[r2SCAN+rVV10] Na4AgVCl8 [Cmmm]: theoretical band gap = 1.00 eV
[r2SCAN meta-GGA] RbNbF6 [R-3]: formation energy = -3.42 eV per atom
[r2SCAN meta-GGA] ordered Mg2Cd0.5Zn0.5N2 [I2_12_12_1]: density = 4.35 g/cm³, energy above competing phases = 93 meV/atom, cohesive energy = 3.41 eV/atom
[r2SCAN+D3] perovskite SrHfS3 [Pnma]: net magnetic moment = 0.00 μB per atom
[r2SCAN+U] Cs2V2HBr5 [Ama2]: density = 4.10 g/cm³, energy above competing phases = 22 meV/atom
[DFT (PBE)] Mo4AlB3 [I4/mcm]: volume = 11.5 Å³ per atom
[r2SCAN meta-GGA] NaMnSe2 [P3m1]: theoretical band gap = 0.00 eV
[HSE06 hybrid DFT] LiPdF3 [R3c]: net magnetic moment = 0.00 μB per atom
[r2SCAN+rVV10] HfVF8 [C2/c]: bulk modulus = 42 GPa
[r2SCAN meta-GGA] YAu2Ga2 [I4/mmm], (103) face: surface energy = 0.89 J/m²
[r2SCAN meta-GGA] Na5GaO4 [Pmmn]: volume = 14.0 Å³ per atom [lab value: Na5GaO4 (Pbca): volume 13.79 Å³/atom (diffraction)]
[DFT (PBE)] perovskite CoInO3 [Pnma]: bulk modulus = 195 GPa
[r2SCAN+D4] PtGaI7 [Cm]: formation energy = -0.22 eV per atom
[r2SCAN meta-GGA] Lu6MnAs2 [P-62m]: density = 9.97 g/cm³, energy above competing phases = 63 meV/atom, cohesive energy = 4.59 eV/atom
[vdW-DF3-opt2] GeAs2Te4 [R3m]: net magnetic moment = 0.00 μB per atom
[DFT (PBE)] Cs6PdPt2 [Cmcm]: theoretical least direct gap = 1.22 eV
[r2SCAN+rVV10] Fr2PoSe4 [Cmcm]: volume = 37.2 Å³ per atom
[r2SCAN meta-GGA] Sc2Mo3Si4 [Pnma]: volume = 15.5 Å³ per atom
[r2SCAN meta-GGA] antiperovskite Mn4N: largest atomic moment = 4.25 μB, magnetisation = 1.08 T, size of the spin polarisation at Fermi level = 19 %, lead of parallel spins over the best other order = -172 meV per magnetic atom [lab value: ordered moment 3.8 μB (for Mn, 1a site), saturation magnetisation 0.23 T (cubic, 298 K)]
[r2SCAN+U] NaCoSbO4 [Imma]: density = 5.25 g/cm³, energy above competing phases = 117 meV/atom
[r2SCAN meta-GGA] LiCa4C6N3 [R3m]: net magnetic moment = 0.00 μB per atom
[r2SCAN meta-GGA] Ca3In2As4 [Pnnm]: volume = 25.9 Å³ per atom
[r2SCAN meta-GGA] CrNiRh [Imma]: theoretical band gap = 0.00 eV
[r2SCAN meta-GGA] Ra3Bi4O12 [Im-3m]: density = 8.83 g/cm³, energy above competing phases = 34 meV/atom, cohesive energy = 4.19 eV/atom, states at Fermi level = 0.08 per eV per atom
[HSE06 hybrid DFT] LiReO2F4 [C2221]: theoretical least direct gap = 4.74 eV
[HSE06 hybrid DFT] ZnBe4S5 [I-4m2]: formation energy = -1.13 eV per atom
[r2SCAN+rVV10] IrSBr [Pmmn]: formation energy = -0.43 eV per atom
[r2SCAN meta-GGA] Ca2FeCrO4 [I4/mmm]: largest atomic moment = 3.34 μB, magnetisation = 0.00 T, lead of parallel spins over the best other order = -118.8 meV per magnetic atom
[r2SCAN+U] FeO [I4_1/acd]: largest altermagnetic splitting = 1.23 eV, mean altermagnetic splitting = 0.385 eV
[HSE06 hybrid DFT] KBeGaAs2 [I-4m2]: theoretical band gap = 1.15 eV
[r2SCAN meta-GGA] Ca5Fe3O10 [P4/mmm]: net magnetic moment = 0.00 μB per atom
[DFT (PBE)] CoV2O6 [C2/m]: theoretical least direct gap = 0.39 eV